DFT-PBEsol run on BaO6PbSrZr (F-43m) finished: density = 6.915 g/cm³, average nearest-neighbor distance = 2.254 Å, unit-cell parameter a = 8.410 Å, average Pb-site bond length (6 nearest neighbors) = 2.141 Å
non-SCC DFTB (tight binding) run on silicon carbide (P-6m2) finished: V/N = 11.6 A^3/atom [measured: SiC (R3m): volume = 10.33 Å³/atom (diffraction)]
PBE0@PBE run on GeHfO8Si2 (Pm), ε_biax = -1.5% in the (010) plane finished: calculated VBM–CBM gap = 4.73 eV
PET-OMat-S (machine-learned potential) run on AsGaInN (P3m1) finished: heat of formation = -0.10 eV per atom
HSEsol run on pyrite-type silicon dioxide finished: calculated VBM–CBM gap = 6.33 eV [measured: SiO2 (quartz, P3121): band gap = 9.0 eV (approximate)]
DFT-PBEsol run on CoPd (P3m1), uniaxial strain ∥ [1-100]: +0.75% finished: V/N = 12.8 A^3/atom
DFT-PBEsol run on VAl (P-6m2) (remark: without LO-TO splitting) finished: highest phonon wavenumber at q = 0 (without LO–TO splitting) = 369 cm⁻¹
PBE+D3 run on GaAl2N3 (Cm), Cm order with 50% unlike pairs (remark: doubtful: it includes the strain energy of another functional's geometry) finished: energy difference ΔE with respect to the Cm arrangement having 44% dissimilar-atom pairs = -4.093 meV per atom
DFT-PBE run on CdZnCl4, sheet (remark: without LO-TO splitting) finished: highest phonon wavenumber at q = 0 (without LO–TO splitting) = 245 cm⁻¹
DFT-HSE06 run on Hf2Se10TiZr2 (R-3m) finished: calculated VBM–CBM gap = 0.00 eV
Stillinger-Weber (force field) run on MoSe4W, ultrathin sheet, +2.25% in-plane uniaxial strain perpendicular to the shortest lattice vector, other dimensions fixed finished: strain energy per atom = 5.759 meV per atom, in-plane uniaxial stress (+ tensile, − compressive) = 2.575 N/m
DFT (LDA) run on SnC (Fm-3m) (remark: without LO-TO splitting) finished: highest phonon wavenumber at q = 0 (without LO–TO splitting) = 280 cm⁻¹